rSCAN predicts that VAu3Te4 (#111) has a calculated bandgap of 0.0 eV.
r²SCAN gives cadmium metavanadate (#38) a volume per atom of 17 Å³ per atom. In experiments on CdV2O6 (C2/m), the volume is 12.01 Å³/atom (diffraction).
EV93 predicts that Ni5Fe (#123) has a DOS near EF (about ±0.2 eV) of 1.164 states/eV per atom, a spin polarization ratio near the Fermi energy of -72.84 % and a largest local magnetic moment (spin contribution) of 2.666 μ_B.
SevenNet-l3i5 (machine-learned potential) predicts that SrYZn2Ga2 (P-3m1) has a volume per atom of 23 Å³ per atom.